Computed values

crystal & symmetry & system & functional & result & experimental value \\
\hline
ZrTaMo & Cmmm & periodic 1/1 multilayer & RPBE & calculated band gap 0.00 eV & - \\
InGaPAs & Pmm2 & 1 + 1 superlattice & r2SCAN & calculated band gap 0.73 eV & - \\
FeCoNi & Pmc2₁ & periodic 2/2 multilayer & PBE & mean distance from Ni to its 12 nearest neighbours 2.504 Å & - \\
SnGe & R-3m & - & SCAN & density of states within about 0.4 eV of the Fermi level 0.175 states/eV per atom & - \\
Fe₂CuNi & P4/mmm & - & MACE-MPA-0 (machine-learned potential) & volume 11.7 Å³/atom & - \\
WTe₂ & - & 2D sheet, untwisted bilayer, Te facing a hollow of the other layer & LDA & calculated band gap 1.04 eV & - \\
MoSTe & P63mc & - & GW (G0W0@PBE) & calculated band gap 0.66 eV & - \\
ordered Ba₀.₅Sr₀.₅Al₄ & P4/mmm & periodic 1/1 multilayer & PBEsol & formation energy -0.23 eV/atom & - \\
ordered Mg₀.₅Hg₀.₅O & P3m1 & - & PBEsol & calculated band gap 0.00 eV & - \\
TaNbC & P3m1 & - & SevenNet-0 (machine-learned potential) & shear modulus (Hill average) 66.11 GPa; Young's modulus (Hill average) 181.1 GPa; elastic constant C11 338.8 GPa; elastic constant C12 163.4 GPa; elastic constant C13 180.6 GPa; elastic constant C33 368.0 GPa & - \\
MnCrN2F2 & Cmm2 & 2 + 2 superlattice & HSE06 & largest spin moment on one atom 3.866 μB & - \\
ordered NbMo₀.₅W₀.₅SSe₃ & Pm & periodic 2/2 multilayer & r²SCAN+rVV10 & volume 20.8 Å³/atom & - \\
ordered Al₀.₅Ga₀.₅As & P3m1 & periodic 1/1 multilayer & PBEsol & shear modulus (Hill average) 39.26 GPa; Young's modulus (Hill average) 99.58 GPa & - \\
Co₂Pt₂CuNi & Pmn2₁ & periodic 2/2 multilayer & PET-OMat-S (machine-learned potential) & volume 12.8 Å³/atom & - \\
ordered Ba₀.₅Sr₀.₅TiO₃ & P4/mmm & periodic 2/2 multilayer & HSE06 & calculated band gap 3.20 eV & Ba0.5Sr0.5TiO3 (alloy, Pm-3m): optical gap 3.96 eV (film) \\
MoSSe & - & 2D sheet, untwisted bilayer, Se facing a hollow of the other layer & PBE+D3(BJ) & binding energy of the two layers 0.530 J/m² & - \\
ordered In₀.₅Al₀.₅P & Pmc2₁ & - & HSEsol & calculated band gap 2.13 eV & In0.5Al0.5P (zincblende random alloy, F-43m): smallest direct gap 2.6 eV (film, low-temperature optical absorption) \\
ordered SnTe₀.₂₅Se₀.₂₅S₁.₅ & C2 & periodic 1/1 multilayer & r2SCAN & volume 31.0 Å³/atom & - \\
ordered Sc₀.₅In₀.₅N & P3m1 & periodic 2/2 multilayer & r2SCAN & hole mass (harmonic mean over directions) 0.631 m_e & - \\
FeCo2Ni & P4/mmm & - & PBEsol & volume 10.6 Å³/atom & - \\
KLaHfSnO6 & P4mm & 1 + 1 superlattice & MACE-MPA-0+D3(BJ) (machine-learned potential) & formation energy -2.97 eV/atom & - \\
GaS & - & sheet, two layers, parallel, S over S & PBE+D3(BJ) & lattice constant a 3.584 Å; mean distance to the nearest neighbour 2.341 Å; height between the outermost atoms 12.94 Å; spacing of the two layers' centres 8.302 Å & - \\
Fe₂CuPtNi₄ & P2/m & periodic 1/1 multilayer & SevenNet-0 (machine-learned potential) & bulk modulus 204 GPa & - \\
CrFeTe₂ & Pmmn & periodic 2/2 multilayer & PBEsol & mean distance from Fe to its 8 nearest neighbours 2.681 Å & - \\